DFT results

Within r2SCAN meta-GGA, Ca2BN2F (Pnma) is found to have a calculated least direct gap slope with log volume of -3.79 eV and a hydrostatic bulk modulus of 84.3 GPa. Within r2SCAN+U, triclinic TiFeBi2O6 (P1, no. 1) is found to have a calculated least direct gap slope with log volume of 1.30 eV, a log moment slope with log volume of 0.00 and a hydrostatic bulk modulus of 78.9 GPa. Within r2SCAN meta-GGA, monoclinic CuBiSr2O6 (C2/m, no. 12) is found to have a calculated least direct gap slope with log volume of 1.49 eV and a hydrostatic bulk modulus of 92.8 GPa. trigonal SnMg2F6 (P-31m, no. 162) was studied in r2SCAN meta-GGA, where its calculated least direct gap slope with log volume equals 4.42 eV and its hydrostatic bulk modulus equals 73.4 GPa. Within r2SCAN+U+rVV10, orthorhombic V3O7 (Pmmn, no. 59) is found to have a calculated least direct gap slope with log volume of 0.78 eV, a log moment slope with log volume of 0.07 and a hydrostatic bulk modulus of 49.1 GPa. Ba2Mn2TiSi2O9(PO4) (P-1) was studied in r2SCAN+U, where its calculated least direct gap slope with log volume equals 0.88 eV, its log moment slope with log volume equals 0.05 and its hydrostatic bulk modulus equals 70.6 GPa. Within r2SCAN+U, triclinic CrMgP2O7 (P-1, no. 2) is found to have a calculated least direct gap slope with log volume of 2.88 eV, a log moment slope with log volume of 0.03 and a hydrostatic bulk modulus of 49.4 GPa. monoclinic FeNiS4 (P21/c, no. 14) was studied in r2SCAN meta-GGA, where its calculated least direct gap slope with log volume equals 1.62 eV, its log moment slope with log volume equals 1.28 and its hydrostatic bulk modulus equals 116 GPa. Within r2SCAN meta-GGA, rhombohedral Mg3AsN (R-3c, no. 167) is found to have a calculated least direct gap slope with log volume of 0.08 eV and a hydrostatic bulk modulus of 93.4 GPa. monoclinic CsZn4B3O9 (P2/c, no. 13) was studied in r2SCAN meta-GGA, where its calculated least direct gap slope with log volume equals -2.41 eV and its hydrostatic bulk modulus equals 61.8 GPa. gamma-MoBi2O6 was studied in r2SCAN meta-GGA, where its calculated least direct gap slope with log volume equals 2.72 eV and its hydrostatic bulk modulus equals 45.8 GPa. Within r2SCAN meta-GGA, cubic GaLaO3 is found to have a calculated least direct gap slope with log volume of -1.46 eV and a hydrostatic bulk modulus of 200 GPa. As measured, GaLaO3 (Pnma) has a bulk modulus of 172 GPa (isothermal equation of state from diffraction to 2.2 GPa). Within r2SCAN meta-GGA, orthorhombic ZrPbO3 (Pnma, no. 62) is found to have a calculated least direct gap slope with log volume of -1.43 eV and a hydrostatic bulk modulus of 163 GPa. In the lab, ZrPbO3 (Pbam) shows a bulk modulus of 102 GPa. Within r2SCAN+U, triclinic Co2YBaO5 (P1, no. 1) is found to have a calculated least direct gap slope with log volume of 2.35 eV, a log moment slope with log volume of 0.29 and a hydrostatic bulk modulus of 135 GPa. Within r2SCAN meta-GGA, monoclinic CrAl2InSe6 (C2/c, no. 15) is found to have a calculated least direct gap slope with log volume of -2.51 eV, a log moment slope with log volume of 0.50 and a hydrostatic bulk modulus of 63.0 GPa. monoclinic PrKSiS4 (P21, no. 4) was studied in r2SCAN+rVV10 (remark: 4f levels left out), where its calculated least direct gap slope with log volume equals 2.85 eV and its hydrostatic bulk modulus equals 26.0 GPa.